{"compound": "AlBN2", "space_group": "#156", "system": "(0001) plane strained biaxially by +1%", "method": "r²SCAN", "remark": "without LO-TO splitting", "ω_max(Γ) [cm^-1]": 1022}
{"compound": "AuTa2Si", "space_group": "#123", "method": "PET-OMat-S (machine-learned potential)", "remark": "without LO-TO splitting", "ω_max(Γ) [cm^-1]": 380}
{"compound": "zinc-blende CdS", "space_group": "F-43m", "system": "+1% biaxial strain in the (111) plane", "method": "r²SCAN", "remark": "without LO-TO splitting", "ω_max(Γ) [cm^-1]": 225, "measured": "CdS (F-43m): highest zone-centre phonon = 246 cm⁻¹ (film, 4.1 nm, 100 K, in situ resonant Raman)"}
{"compound": "LuCoPO", "space_group": "P4/nmm", "system": "+1.5% biaxial strain in the (001) plane", "method": "r²SCAN", "remark": "without LO-TO splitting", "ω_max(Γ) [cm^-1]": 553}
{"compound": "L11 PtCu", "space_group": "R-3m", "system": "at 6 GPa", "method": "HSE06", "remark": "without LO-TO splitting", "ω_max(Γ) [cm^-1]": 243}
{"compound": "CdI2-type SiS2", "space_group": "#164", "system": "-0.5% [11-20] uniaxial strain", "method": "rev-vdW-DF2", "remark": "without LO-TO splitting", "ω_max(Γ) [cm^-1]": 561, "measured": "unstrained SiS2 (bulk chain structure of edge-sharing tetrahedra, Ibam): highest zone-centre phonon = 630 cm⁻¹ (Raman)"}
{"compound": "M-YTaO4", "space_group": "C2/c", "system": "+1% uniaxial strain along [100]", "method": "r²SCAN", "remark": "without LO-TO splitting", "ω_max(Γ) [cm^-1]": 817, "measured": "unstrained YTaO4 (C2/c): highest zone-centre phonon = 825 cm⁻¹ (powder, Raman at room temperature)"}
{"compound": "Al3Ni5", "space_group": "#65", "method": "EAM (force field)", "remark": "without LO-TO splitting", "ω_max(Γ) [cm^-1]": 410}
{"compound": "Sn2Li2TlCsS4", "space_group": "#8", "method": "HSE06", "remark": "doubtful: it relaxed to a cell whose proportions differ from the given one's by over 8%; without LO-TO splitting", "ω_max(Γ) [cm^-1]": 445}
{"compound": "Ga4HgP4Te", "space_group": "#160", "system": "(0001) plane strained biaxially by -1.2%", "method": "r²SCAN", "remark": "without LO-TO splitting", "ω_max(Γ) [cm^-1]": 375}
{"compound": "Ta2Si", "space_group": "#140", "system": "under uniaxial strain of +2.4% in the [100] direction, other dimensions fixed", "method": "r²SCAN", "remark": "without LO-TO splitting", "ω_max(Γ) [cm^-1]": 430}
{"compound": "Ba2CsO6At", "space_group": "#148", "method": "PBEsol", "remark": "without LO-TO splitting", "ω_max(Γ) [cm^-1]": 626}
{"compound": "ordered In0.25Ga0.75Te0.75Se0.25", "space_group": "#156", "system": "(0001) plane strained biaxially by +0.75%", "method": "rVV10", "remark": "without LO-TO splitting", "ω_max(Γ) [cm^-1]": 263}
{"compound": "SO3", "space_group": "#14", "system": "strained +4.5% in shear between [001] and [010]", "method": "SevenNet-l3i5+D3(BJ) (machine-learned potential)", "remark": "without LO-TO splitting", "ω_max(Γ) [cm^-1]": 1431}
{"compound": "Al4ZrY", "space_group": "#216", "method": "PET-MAD-S 1.6 (machine-learned potential)", "remark": "without LO-TO splitting", "ω_max(Γ) [cm^-1]": 429}
{"compound": "Sn3GeSi2", "space_group": "#44", "method": "HSE06", "remark": "without LO-TO splitting", "ω_max(Γ) [cm^-1]": 360}